## rutile magnesium fluoride [P4<sub>2</sub>/mnm], Vac<sub>Mg</sub><sup>×</sup> center, 24 atoms per supercell
DFT-PBEsol results
mean outward shift of the defect site's first shell of neighbours: 0.158 Å
largest shift of a host atom: 0.196 Å

## SnSi<sub>2</sub>Ge<sub>3</sub> [P3m1], Sn<sub>Si</sub><sup>×</sup> center (site 2 of 2), 24-atom supercell, elemental reference states
DFT-PBEsol results
defect formation energy: 0.08 eV

## Pt2SSe2Te [P3m1], neutral S-on-Se antisite (site 2 of 2), 24-atom cell
DFT (r2SCAN) results
density of states within about 0.4 eV of the Fermi level: 0.244 states/eV per atom

## Bi<sub>3</sub>SbTe<sub>6</sub>, freestanding sheet
DFT-PBEsol results
remark: doubtful
electron affinity: 4.57 eV

## CoNiGe2 [Pmc21], (010) surface, 17.6 Å film
DFT (r2SCAN) results
work function: 4.42 eV

## NiIr<sub>3</sub> [Pm-3m]
DFT (r2SCAN) results
remark: doubtful
energy of mixing from Ir and Ni in the Fm-3m structure: 72.00 meV/atom

## silica [P6<sub>3</sub>22], Li<sub>i</sub><sup>×</sup> center, 36 atoms per supercell
DFT-PBE results
remark: doubtful
net spin moment of the cell: 0.333 μB
largest spin moment on one atom: 0.020 μB

## lanthanum yttrium oxide [P-3m1], Ba<sub>Y</sub> center, Ba doping level: 16.7%
DFT-PBEsol results
computed widest gap near the Fermi level: 3.973 eV
computed gap between filled and empty levels: 0.000 eV

## Ti4CN3 [Pmmm], neutral C-on-N antisite (site 1 of 2), 32-atom cell
DFT (LDA) results
mean outward shift of the defect site's first shell of neighbours: -0.009 Å
largest shift of a host atom: 0.020 Å

## Ga<sub>2</sub>SeS [R3m], freestanding sheet, layer number N = 1
PBE+D3(BJ) results
energy of formation: -0.59 eV per atom

## CoCu [Pmmn], (001) surface, 5.0 Å film
DFT-PBEsol results
mean distance to the nearest neighbour: 2.410 Å
distance between the film's outermost nuclei: 3.705 Å
shortest distance between two atoms: 2.410 Å

## (100)-oriented marcasite-type iron diselenide surface, thickness t = 16.5 Å
DFT-PBEsol results
surface energy: 1.79 J/m²

## (100)-oriented hafnium germanate surface [Cmmm], thickness t = 6.5 Å
DFT-PBE results
remark: doubtful: it includes the strain energy of another functional's geometry
surface energy: 0.58 J/m²

## (100)-oriented RuSeTe surface [Pmn2<sub>1</sub>], thickness t = 5.9 Å
DFT-PBE results
work function: 4.76 eV

## Ru2GeSi [P21]
PET-OMat-S (machine-learned potential) results
volume: 14.0 Å³ per atom

## (100)-oriented TaNbP<sub>2</sub> surface [Imm2], thickness t = 8.3 Å
hybrid DFT (HSE06) results
work function: 4.83 eV

## ScVSi2S2 [P4mm], Ti substituting for V, 1 in 4
DFT-PBE results
density of states within about 0.4 eV of the Fermi level: 0.412 states/eV per atom

## aluminum chloride [C2/m]
HSE06@PBE results
computed smallest direct gap: 6.716 eV

## Li2O [Fm-3m], (111) surface, 7.9 Å film
HSE06@PBE results
computed band gap: 4.30 eV
experiment: bulk Li2O (Fm-3m): band gap = 8.0 eV

## Sn<sub>2</sub>GeSi<sub>5</sub> [R3m], Al<sub>Si</sub> center (next to 4 Si), site fraction 1/20
DFT-PBEsol results
substitution energy: 0.32 eV

## MgAuGa [P31m], Ag<sub>Au</sub> center (next to 6 Ga and 3 Mg), site fraction 1/9
RPBE results
remark: doubtful: it includes the strain energy of another functional's geometry
substitution energy: 0.81 eV

## geikielite (magnesium titanate)
DFT-PBE results
remark: doubtful
lattice constant c: 14.03 Å
experiment: a = 5.054, c = 13.905 Å (geikielite, powder, 298 K, after cooling from 890 C, X-ray diffraction)

## B1 lead sulfide, S<sub>Pb</sub><sup>×</sup> center, 32 atoms per supercell
BLYP results
largest spin moment on one atom: 0.537 μB

## Y<sub>2</sub>Sc<sub>3</sub>In<sub>2</sub>N<sub>7</sub> [Imm2], Pb<sub>In</sub> center (site 1 of 2), site fraction 1/4
DFT-PBE results
substitution energy: 1.96 eV

## SnCSi<sub>22</sub> [Amm2]
GFN1-xTB (tight binding) results
hole mass (harmonic mean over directions): 0.359 m_e
shear modulus (Hill average): 47.68 GPa
Young's modulus (Hill average): 121.3 GPa
highest zone-centre vibration of the computed cell: 494.3 cm⁻¹
energy of mixing from SnSi11 and CSi11 in the Pmm2 structure: -4.759 meV/atom
Poisson's ratio (Hill average): 0.272

## In2GaSb3 [P3m1], Sn substituting for Ga, 1 in 4
DFT (r2SCAN) results
substitution energy: 0.77 eV

## BaSr<sub>3</sub>Mg<sub>2</sub>P<sub>3</sub>Cl<sub>3</sub> [Cm]
DFT (r2SCAN) results
remark: doubtful
mean electron mass: 0.36 electron masses

## Mn<sub>4</sub>S<sub>5</sub>O<sub>3</sub> [Pm]
DFT-PBEsol results
remark: not the ground state
net moment: 0.95 μB per atom

## W<sub>3</sub>MoSi<sub>8</sub> [Pmmm]
rev-vdW-DF2 results
density of states within about 0.4 eV of the Fermi level: 0.139 states/eV per atom

## Mg2ZnO3 [P-3m1], Cd substituting for Zn, 1 in 6
PET-OMat-S (machine-learned potential) results
substitution energy: 1.09 eV

## (001)-oriented AuGa surface [Pnma], thickness t = 9.7 Å
PBE+D4 results
computed band gap: 0.00 eV
experiment: bulk AuGa (B31, Pnma): band gap = 0 eV (a metal, no gap)

## Sn<sub>3</sub>Se<sub>4</sub>S<sub>2</sub> [P-1], freestanding sheet, 2-layer-thick film
r2SCAN+D3(BJ) results
cleavage energy: 0.30 J/m²